crystal	symmetry	system	method	remark	result	expt.
orthorhombic InTi$_2$(010) slab	#63	14.4 Å thick film	HSEsol	doubtful: it includes the strain energy of another functional's geometry	surface energy 1.71 J m-2	-
Cu2Sb-type MnAlGe	P4/nmm	Sn substituting for Ge, 25% Sn	PBEsol	-	unit-cell edge length a 3.912 Å; lattice parameter c 5.880 Å; average of the 9 shortest interatomic distances from the doping site 2.690 Å; relative change in volume per atom 4.306 %	-
monoclinic Na$_2$S$_3$U	#12	-	MACE-MPA-0 (machine-learned potential)	-	cell volume per atom 23.3 Å^3/atom	-
triclinic ordered Sr$_{0.5}$Ca$_{0.5}$AgO$_2$	#2	-	r²SCAN	-	ρ 5.867 g/cm^3; mean nearest-neighbor separation 2.166 Å; unit-cell edge length a 3.491 Å; b-axis lattice constant 5.813 Å; lattice parameter c 5.927 Å; average distance d$_{avg}$ from Sr to the 6 nearest atoms 2.540 Å	-
triclinic Cu$_3$Ir$_4$Ni$_3$Pt$_4$	#1	-	r²SCAN	-	average distance d$_{avg}$ from Ni to the 12 nearest atoms 2.649 Å	-
chalcopyrite ZGP	#122	Pb$_\text{Ge}$, 10% Pb doping	HSE06	-	calculated largest gap near E$_F$ 1.810 eV; calculated E$_{LUMO}$ − E$_{HOMO}$ 1.810 eV	undoped ZnGeP2 (I-42d): band gap = 2.0 eV (single crystal, absorption edge and electroreflectance)
hcp tin(0001) slab	-	21.3 Å thick film	MS0	-	surface energy 0.45 J m-2	Sn (I41/amd): mean surface energy = 0.673 J/m² (at melting point, in vacuum, zero creep)
tetragonal Cd$_2$Ge$_2$Sr	#139	neutral C$_\text{i}$, 25-atom supercell, elemental reference states	OFR2	doubtful: it includes the strain energy of another functional's geometry	defect formation energy 2.60 eV	-
hexagonal Au$_2$In$_3$IrY$_3$	#189	-	SevenNet-0 (machine-learned potential)	-	ΔE$_f$ -0.74 eV per atom	-
tetragonal BaNb$_3$O$_6$Ta	#139	-	vdW-DF-C09	-	DOS within ~0.4 eV of E$_F$ 0.261 states/eV per atom	-
monoclinic GeSc$_6$Te$_5$(010) slab	#12	18.3 Å thick film	PBEsol	-	work function Φ 3.35 eV	-
D022 Pt$_3$V(100) slab	#139	5.8 Å thick film	vdW-DF-cx	-	work function Φ 4.96 eV	-
orthorhombic Pd$_2$PtZr(001) slab	#63	9.2 Å thick film	PBEsol	-	calculated band-gap energy 0.00 eV	-
hexagonal C$_3$Ca$_3$Se(11$\bar{2}$0) slab	#187	6.1 Å thick film	PBEsol	-	valence band maximum below the vacuum level 3.23 eV	-
rhombohedral Ni$_3$Pt(11$\bar{2}$0) slab	#166	5.2 Å thick film	HSE06	-	magnetic moment 0.79 μB per atom	-
tetragonal Ni$_{12}$Ti	#139	Co$_\text{Ni}$ (12-fold site), site fraction 1/24	r²SCAN	-	energy of substitution 0.03 eV	-
tetragonal Ge$_3$Ru$_4$V	#139	-	HSE06	doubtful: it includes the strain energy of another functional's geometry	ΔE$_f$ -0.52 eV per atom	-
triclinic Au$_9$LaZn$_3$	#2	neutral V$_\text{Au}$ (12-fold site), 26-atom supercell, elemental reference states	PBEsol	-	defect formation energy 0.77 eV	-
Cu7GaAl4	P-1	neutral Al vacancy (next to 3 Al, 8 Cu and 1 Ga), 24-atom cell, from the pure elements	r2SCAN+D3(BJ)-ATM	doubtful	defect formation energy 1.15 eV	-
ScCr2AlS6	R3	-	PBEsol+DMFT	-	largest long-lived d-shell local moment in the paramagnetic state 3.098 μ_B; largest unscreened (instantaneous) d-shell local moment 3.312 μ_B	-
LiNbO3-type ZnSnO3	R3c	Sc substituting for Zn, 1 in 8	HSE06	doubtful: it includes the strain energy of another functional's geometry	energy of substitution -3.93 eV	-
monoclinic ordered SnS$_{1.5}$Se$_{0.25}$Te$_{0.25}$	#8	neutral Se$_\text{S}$ (site 1 of 4), 24-atom supercell, elemental reference states	HSE06	-	defect formation energy 0.03 eV	-
orthorhombic Ca$_2$CuPd$_2$	#71	neutral V$_\text{Pd}$, 30-atom supercell, elemental reference states	PET-MAD-S 1.6 (machine-learned potential)	-	defect formation energy 1.97 eV	-
tetragonal Ga$_5$NiU	#123	neutral Ga$_\text{Ni}$, 28-atom simulation cell	PBEsol	not the ground state	DOS within ~0.4 eV of E$_F$ 0.986 states/eV per atom; near-E$_F$ spin polarization 40.91 %; highest spin moment of any atom 1.454 μ_B	-